Crystal, Space group, System, Theory, Remark, Result, experiment
SrPtAuAl5, Imm2, "(100) surface, 8.2 Å thick film", r2SCAN+D3(BJ)-ATM, doubtful, density of states within about 0.2 eV of the Fermi energy 0.476 states/eV per atom, -
cadmium difluoride (CdF2), P4_2/mnm, "(110) surface, 10.8 Å thick film", r2SCAN+SOC, -, surface energy per unit area 0.53 J/m2, -
hafnium triselenide (HfSe3), P2_1/m, "W on the Se site (site 1 of 3), sublattice concentration 1/24", r2SCAN+D3(BJ), doubtful, substitution energy 1.98 eV, -
InGeBr3, P-1, "neutral In vacancy, 30-atom cell", PBEsol, -, mean outward NN displacement Δr around the defect 0.034 angstrom; maximum displacement of a host atom from its unrelaxed position 0.202 angstrom, -
NaPbIrH6, F-43m, -, PBEsol, -, bulk modulus B 44 GPa, -
AuCu14Zn, Amm2, "neutral interstitial C atom, periodic cell with 48 atoms", r2SCAN, -, density of states within about 0.4 eV of the Fermi energy 0.285 states/eV per atom, -
Ag3PSe4, Pmn2_1, "Al on the P site, sublattice concentration 1/4", r2SCAN, -, calculated max. energy gap near EF 0.964 eV; calculated highest occupied to lowest unoccupied eigenvalue gap 0.000 eV, -
Hf6GaSb2, P-62m, "Pb substituting for Sb, 1 in 6", PBEsol, -, density of states within about 0.4 eV of the Fermi energy 0.403 states/eV per atom, -
Ti3NiPt3Bi4, Cm, -, SevenNet-0+D3(BJ) (machine-learned potential), -, cell volume per atom 21.7 Å³/atom, -
AgCu4F8, C2/m, "neutral vacant Cu site (site 2 of 2), 26 atoms per supercell, pure elements as reference", PBEsol, -, E_f 0.73 eV, -
titanium(IV) oxide-II, -, "Cu on the Ti site, doped with 12.5% copper", HSE06, -, calculated max. energy gap near EF 2.009 eV; calculated highest occupied to lowest unoccupied eigenvalue gap 0.908 eV; total magnetic moment per cell 1 μB; largest atomic spin magnetic moment 0.537 μB, "TiO2 (Pbcn): band gap = 3.18 eV (powder, nanostructure, valence-loss EELS and UV-VIS diffuse reflectance)"
Ag2S3, Fdd2, -, PBEsol, -, calculated energy band gap 0.80 eV, -
Zr3Al2O, P4132, -, r2SCAN, -, density of states within about 0.4 eV of the Fermi energy 0.469 states/eV per atom, -
Sc4PdZnGa2, -, "thin (11-20)-oriented layer, approximately 9 Å thick, {110} in cubic notation, with indium replacing the outermost gallium", r2SCAN, -, E_vac − EF 3.77 eV, -
FrRb4H5, Immm, "(100) surface, 6.4 Å thick film", r2SCAN, -, ionization potential (IP) 3.10 eV, -
SiBiTe3, -, "Ge on the Bi site in a sheet, sublattice concentration 1/6", HSE06, -, electron affinity 5.40 eV, -